DFT results

orthorhombic ZrTa3Al2 (No. 42) / DFT (r2SCAN) / atomic volume: 17.9 Å³ per atom
cubic RbTlCu2H4 (No. 216) / r2SCAN-L / hole conductivity effective mass (directional harmonic mean): 0.457 m_e
hexagonal lanthanum oxide (No. 164) / hybrid DFT (HSE06) / atomic volume: 16.3 Å³ per atom; vs observed: La2O3 (Ia-3): volume 18.62 Å³/atom (diffraction)
orthorhombic Cd4Co (No. 72) / PET-OMat-S (machine-learned potential) (remark: without LO-TO splitting) / ω_max(Γ): 222 1/cm
Sr2Pd2Ag (Immm) / rVV10 / electronic DOS in a window of about ±0.2 eV centered on the Fermi energy: 0.336 states/eV per atom
tetragonal TiRh, (001) in-plane biaxial strain of -1% / hybrid DFT (HSE06) / electronic DOS in a window of about ±0.2 eV centered on the Fermi energy: 0.720 states/eV per atom / mean magnitude of the group velocity on the Fermi surface: 5.840 10⁵ m/s
SrLaPt2P2 (P-3m1), -1% biaxial strain in the (0001) plane / HSEsol / computed energy gap: 0.00 eV
tetragonal NaAlSe2 (No. 122), uniaxial strain ∥ [110]: -0.8% / hybrid DFT (HSE06) / strain averaged over the two transverse directions: 0.386 %
tetragonal Sr3Ga (No. 123) / hybrid DFT (HSE06) / second-order elastic constant C33: 25.27 GPa / second-order elastic constant C44: 14.66 GPa / ν_VRH: 0.227 / longitudinal sound velocity v_l (polycrystalline): 3.180 km s⁻¹ / polycrystalline shear wave velocity: 1.890 km s⁻¹ / Debye temperature derived from elastic moduli: 178.7 K
tetragonal NbCo4Al3 (No. 123) / DFT (r2SCAN) / electronic DOS in a window of about ±0.2 eV centered on the Fermi energy: 0.365 states/eV per atom
tetragonal Co2NiSn (No. 123), at the lattice parameters of Co2NiGa / DFT (r2SCAN) / ⟨d_NN⟩: 2.437 Å / average nearest-neighbor distance at the 12-coordinate Sn site: 2.530 Å
trigonal InGa7Se7S (No. 156), pressure: 1.5 GPa / r2SCAN+D3(BJ) / unit-cell parameter a: 3.732 Å / cell parameter along the c axis: 31.36 Å / crystal density: 5.214 g/cm3 / ⟨d_NN⟩: 2.443 Å / d_min(Ga–first shell): 2.369 Å / longest Ga bond length in the first coordination shell: 2.589 Å
trigonal TaSn3S2Se6 (No. 156), pressure: 3 GPa / r2SCAN+D3(BJ) / volumetric strain: -7.185 %
tetragonal xenon tetrafluoride (XeF4) (No. 87), pressure: 4 GPa / mTASK / computed lowest direct bandgap: 4.777 eV
trigonal SrRhO6Br (No. 149) / SevenNet-0+D3(BJ) (machine-learned potential) / lowest optical phonon frequency at Γ (imaginary shown as negative): 104.8 1/cm
Zr4NiGa (P4/mcc), at 6 GPa / DFT (r2SCAN) / atomic volume: 18.5 Å³ per atom
MgZn2O3 (P-3m1), +1.6% biaxial strain in the (0001) plane / MACE-MPA-0 (machine-learned potential) / total energy per atom referenced to zero strain: 5.206 meV per atom / ⟨σ_∥⟩ (tension positive): 5.063 GPa
trigonal BaAl2Ti2O8 (No. 147) / DFT (PBEsol) / hole conductivity effective mass (directional harmonic mean): 3.963 m_e / shear modulus (VRH average): 27.87 GPa / Young's modulus (Voigt–Reuss–Hill average): 74.61 GPa / second-order elastic constant C11: 129.4 GPa / second-order elastic constant C12: 64.70 GPa
monoclinic Cu3AgGa2Al2Te8 (No. 5), (001) in-plane biaxial strain of +0.8% / PBEsol0 / computed lowest direct bandgap: 1.541 eV
NaLi2AcBi2 (P-3m1) / DFT (PBEsol) / second-order elastic constant C33: 65.00 GPa / second-order elastic constant C44: 30.56 GPa / ν_VRH: 0.192 / longitudinal sound velocity v_l (polycrystalline): 3.216 km s⁻¹ / polycrystalline shear wave velocity: 1.987 km s⁻¹ / Debye temperature derived from elastic moduli: 218.8 K
tetragonal Ta5WFe4 (No. 123), pressure: 3 GPa / DFT (r2SCAN) / net magnetic moment μ: 0.40 Bohr magnetons per atom
monoclinic LaYbH2O4 (No. 6), (100) in-plane biaxial strain of -0.8% / PET-OMat-S (machine-learned potential) / atomic volume: 11.9 Å³ per atom
tetragonal TaCo4Al5 (No. 123), (001) in-plane biaxial strain of +1% / hybrid DFT (HSE06) / computed energy gap: 0.00 eV
monoclinic CuAgSiSSe2 (No. 4) / PET-MAD-S 1.6+D3(BJ) (machine-learned potential) / heat of formation: -0.39 eV per atom